Task: estimate the PET-OMat-S (machine-learned potential) result for rhombohedral Nb2CSi [R-3m].
Answer: Voigt–Reuss–Hill shear modulus 36.53 GPa, Hill Young's modulus E_H 102.6 GPa, elastic tensor component C11 250.6 GPa, elastic tensor component C12 121.8 GPa, elastic tensor component C13 164.4 GPa and elastic tensor component C33 207.4 GPa

Q: What does PET-OMAD-S (machine-learned potential) give for hexagonal Pt6TiSi2 [P-62m]?
A: The Voigt–Reuss–Hill shear modulus is 40.29 GPa, the Hill Young's modulus E_H is 113.8 GPa, the elastic tensor component C11 is 281.2 GPa, the elastic tensor component C12 is 244.7 GPa, the elastic tensor component C13 is 191.5 GPa and the elastic tensor component C33 is 210.8 GPa.

Task: estimate the PET-OMAD-S+D3(BJ) (machine-learned potential) result for monoclinic CdHgCl4 [C2/m].
Answer: Voigt–Reuss–Hill shear modulus 10.15 GPa and Hill Young's modulus E_H 26.81 GPa

Task: estimate the r²SCAN+rVV10+SOC result for trigonal LaIn2N3 [P-3m1].
Answer: Voigt–Reuss–Hill shear modulus 68.30 GPa, Hill Young's modulus E_H 179.2 GPa, elastic tensor component C11 258.1 GPa, elastic tensor component C12 115.3 GPa and elastic tensor component C13 99.37 GPa

Q: What does PBE+D3(BJ) give for rhombohedral Mg2PBr [R3m] (at the lattice parameters of Mg2AsBr)?
A: The Voigt–Reuss–Hill shear modulus is 11.84 GPa, the Hill Young's modulus E_H is 30.57 GPa, the elastic tensor component C11 is 57.70 GPa, the elastic tensor component C12 is 26.73 GPa and the elastic tensor component C13 is 10.60 GPa.

Q: What does rev-vdW-DF2 give for cubic SrHfO3 [Pm-3m]?
A: The Voigt–Reuss–Hill shear modulus is 106.6 GPa, the Hill Young's modulus E_H is 263.8 GPa, the elastic tensor component C11 is 349.7 GPa, the elastic tensor component C12 is 76.69 GPa and the elastic tensor component C44 is 90.22 GPa.
In experiments on SrHfO3 (orthorhombic perovskite, Pnma), the shear modulus is 87.9 GPa (ceramic, 298 K, 91% dense, ultrasonic pulse-echo) and the Young's modulus is 220 GPa (ceramic, 298 K, 91% dense, ultrasonic pulse-echo).

Q: What does MACE-MPA-0 (machine-learned potential) give for tetragonal LiLaTi2O6 [P4/mmm]?
A: The Voigt–Reuss–Hill shear modulus is 87.00 GPa, the Hill Young's modulus E_H is 226.5 GPa, the elastic tensor component C11 is 331.5 GPa, the elastic tensor component C12 is 101.3 GPa, the elastic tensor component C13 is 133.2 GPa and the elastic tensor component C33 is 314.6 GPa.

Task: estimate the r²SCAN+rVV10 result for trigonal SiH [P-3m1].
Answer: Voigt–Reuss–Hill shear modulus 20.81 GPa, Hill Young's modulus E_H 49.35 GPa, elastic tensor component C11 124.6 GPa, elastic tensor component C12 32.40 GPa and elastic tensor component C13 6.58 GPa

Q: What does PBE give for cubic LiIn3 [Pm-3m] (at the lattice parameters of YIn3)?
A: The Voigt–Reuss–Hill shear modulus is 8.20 GPa, the Hill Young's modulus E_H is 22.28 GPa, the elastic tensor component C11 is 38.17 GPa, the elastic tensor component C12 is 20.15 GPa, the elastic tensor component C44 is 7.70 GPa and the Hill-averaged Poisson ratio is 0.358.

Task: estimate the MACE-MPA-0 (machine-learned potential) result for tetragonal LaAgBiSb [P4/nmm].
Answer: Voigt–Reuss–Hill shear modulus 29.35 GPa, Hill Young's modulus E_H 75.77 GPa, elastic tensor component C11 105.3 GPa, elastic tensor component C12 49.41 GPa, elastic tensor component C13 44.02 GPa and elastic tensor component C33 71.09 GPa

Task: estimate the PET-MAD-S 1.6+D3(BJ) (machine-learned potential) result for Al4Te2SeS [P3].
Answer: Voigt–Reuss–Hill shear modulus 15.17 GPa, Hill Young's modulus E_H 37.46 GPa, highest phonon frequency at q = 0 for the cell used in the calculation 452.7 cm-1, energy relative to the ordered P3m1 structure -4.186 meV per atom and Hill-averaged Poisson ratio 0.235

Task: estimate the SevenNet-0 (machine-learned potential) result for Cu.
Answer: Voigt–Reuss–Hill shear modulus 37.86 GPa, Hill Young's modulus E_H 104.4 GPa, elastic tensor component C11 175.9 GPa, elastic tensor component C12 126.6 GPa and elastic tensor component C44 50.52 GPa
Measurements on it find a shear modulus of 46.4 GPa (polycrystal, 293 K, annealed electrolytic copper), a Young's modulus of 120 GPa (hard drawn), a C11 of 168 GPa (single crystal, 300 K), a C12 of 123 GPa (fcc, single crystal, 298 K) and a C44 of 75.4 GPa (cubic, single crystal, 298 K).

Task: estimate the PBEsol result for orthorhombic Cs2AgInBr3Cl3 [Cmcm] (remark: doubtful).
Answer: Voigt–Reuss–Hill shear modulus 11.50 GPa, Hill Young's modulus E_H 29.89 GPa, Hill-averaged Poisson ratio 0.300, polycrystalline longitudinal sound velocity 2.975 km/s, transverse elastic wave velocity in the polycrystal 1.591 km/s and Debye temperature derived from elastic moduli 169.3 K

Q: What does PET-OMat-S (machine-learned potential) give for cubic MoCoSi [F-43m]?
A: The Voigt–Reuss–Hill shear modulus is 66.28 GPa, the Hill Young's modulus E_H is 176.8 GPa, the elastic tensor component C11 is 268.3 GPa, the elastic tensor component C12 is 131.3 GPa, the elastic tensor component C44 is 64.82 GPa and the Hill-averaged Poisson ratio is 0.334.

Task: estimate the PET-OMat-S (machine-learned potential) result for monoclinic TiNiGeSi [Pm].
Answer: Voigt–Reuss–Hill shear modulus 51.85 GPa and Hill Young's modulus E_H 136.8 GPa

Task: estimate the GFN1-xTB (tight binding) result for Ga4AlAs5 [R3m].
Answer: Voigt–Reuss–Hill shear modulus 29.13 GPa and Hill Young's modulus E_H 74.58 GPa

Task: estimate the r²SCAN+rVV10 result for zincblende BP.
Answer: Voigt–Reuss–Hill shear modulus 175.6 GPa, Hill Young's modulus E_H 393.4 GPa, elastic tensor component C11 365.1 GPa, elastic tensor component C12 76.27 GPa and elastic tensor component C44 200.1 GPa
Experiment gives BP (F-43m) a shear modulus of 157 GPa (polycrystal, derived from nanoindentation modulus and X-ray bulk modulus), a Young's modulus of 324 GPa, a C11 of 315 GPa (cubic, single crystal, 298 K), a C12 of 100 GPa (zincblende, 298 K, Brillouin scattering) and a C44 of 160 GPa (293 K).

Q: What does r2SCAN give for α-CsSnBr3?
A: The Voigt–Reuss–Hill shear modulus is 9.90 GPa, the Hill Young's modulus E_H is 25.85 GPa, the elastic tensor component C11 is 50.57 GPa, the elastic tensor component C12 is 7.87 GPa and the elastic tensor component C44 is 5.58 GPa.

Q: What does MACE-MPA-0+D3(BJ) (machine-learned potential) give for monoclinic In2GaAlS6 [Cm]?
A: The Voigt–Reuss–Hill shear modulus is 27.62 GPa, the Hill Young's modulus E_H is 72.65 GPa, the Hill-averaged Poisson ratio is 0.315, the polycrystalline longitudinal sound velocity is 4.976 km/s, the transverse elastic wave velocity in the polycrystal is 2.584 km/s and the Debye temperature derived from elastic moduli is 313.0 K.

Q: What does PBE give for rocksalt KBr?
A: The Voigt–Reuss–Hill shear modulus is 7.58 GPa, the Hill Young's modulus E_H is 19.13 GPa, the elastic tensor component C11 is 30.48 GPa, the elastic tensor component C12 is 4.85 GPa and the elastic tensor component C44 is 5.26 GPa.
In the lab, it shows a shear modulus of 7.9 GPa (rock salt, single crystal, 300 K, Hill average of single-crystal constants, ultrasonic pulse), a Young's modulus of 27 GPa, a C11 of 34.76 GPa (NaCl structure, single crystal, 298 K, adiabatic, ultrasonic), a C12 of 5.8 GPa (adiabatic) and a C44 of 5.06 GPa (single crystal, 293 K).

Q: What does SevenNet-l3i5 (machine-learned potential) give for hexagonal In2CO [P-6m2]?
A: The Voigt–Reuss–Hill shear modulus is 43.50 GPa, the Hill Young's modulus E_H is 115.6 GPa, the elastic tensor component C11 is 165.3 GPa, the elastic tensor component C12 is 107.5 GPa, the elastic tensor component C13 is 70.61 GPa and the elastic tensor component C33 is 183.7 GPa.

Task: estimate the SevenNet-0 (machine-learned potential) result for trigonal NiAlCo [P3m1].
Answer: Voigt–Reuss–Hill shear modulus 57.73 GPa, Hill Young's modulus E_H 154.8 GPa, elastic tensor component C11 265.8 GPa, elastic tensor component C12 136.7 GPa, elastic tensor component C13 97.68 GPa and elastic tensor component C33 262.2 GPa

Q: What does SevenNet-l3i5 (machine-learned potential) give for wurtzite SiGe [P63mc]?
A: The Voigt–Reuss–Hill shear modulus is 38.52 GPa, the Hill Young's modulus E_H is 98.06 GPa, the elastic tensor component C11 is 127.4 GPa, the elastic tensor component C12 is 49.94 GPa, the elastic tensor component C13 is 39.59 GPa and the elastic tensor component C33 is 135.0 GPa.

Task: estimate the PBE result for Na2CoFeF6 [C2/m].
Answer: Voigt–Reuss–Hill shear modulus 22.02 GPa, Hill Young's modulus E_H 58.52 GPa, maximum site-projected spin moment 3.483 μB, Hill-averaged Poisson ratio 0.329, polycrystalline longitudinal sound velocity 4.785 km/s and transverse elastic wave velocity in the polycrystal 2.418 km/s